Calculated properties

We ran r²SCAN on orthorhombic Th$_{2}$Al$_{2}$C$_{3}$ in Pnnm, #58 and found that its volume is 15.8 Å³/atom.

When the (011) facet of orthorhombic yttrium orthovanadate (YVO$_{4}$) in Cmcm, #63 is calculated with r²SCAN, the surface energy is 0.83 J/m2.

We ran r²SCAN on tetragonal BaCu$_{4}$S$_{4}$ in I4/m, #87 and found that its shear modulus is 27 GPa and its Young's modulus is 72 GPa.

We ran r2SCAN, harmonic on monoclinic Ag$_{2}$GaTe$_{3}$ in Cc, #9 and found that its lowest optical phonon at Γ (negative if imaginary) by r2SCAN is 29 cm⁻¹, its highest phonon at Γ without the LO shift by r2SCAN is 204 cm⁻¹, its lowest phonon among the waves that double the cell (negative if imaginary) by r2SCAN is 23 cm⁻¹, its most imaginary phonon (negative, or 0 if there is none) by r2SCAN is 0 cm⁻¹, its top of the phonon spectrum by r2SCAN is 206 cm⁻¹ and its mean phonon frequency by r2SCAN is 107 cm⁻¹.

We ran r²SCAN on NaCrO(AsO4) in C2/c and found that its volume is 11.3 Å³/atom.

When MgZrMo3O12 in Pna21 is calculated with HSE, the volume is 18.2 Å³/atom. When MgZrMo3O12 (Pna21) is measured, the volume is 17.60 Å³/atom (298 K, diffraction).

When tetragonal ZrAgZn in P4/nmm, #129 is calculated with r²SCAN, the energy of formation is -0.12 eV/atom.

When monoclinic Zn$_{2}$BeO$_{3}$ in Cc, #9 is calculated with r²SCAN, the bulk modulus is 169 GPa.